Simulation summary

Compound; Space group; expt.; Theory; V/N [A^3/atom]
La4SbS3; Pmmm; -; PBEsol; 26.8
Cr4AlGeC2; P-6m2; -; PBEsol; 10.8
La2Cu3ZnSn4; P-4m2; -; MS2; 21.2
w-boron monoarsenide; -; BAs (F-43m): volume = 13.63 Å³/atom (diffraction); PBEsol; 13.6
Ba4Ir2CuAu; Pm; -; PBEsol; 35.2
ZrTl2Ga; Fmmm; -; HSE06; 21.7
Hf2InAl; P4/mmm; -; r2SCAN; 19.9
NaLiRu2O4; Fdd2; -; MACE-MPA-0 (machine-learned potential); 10.1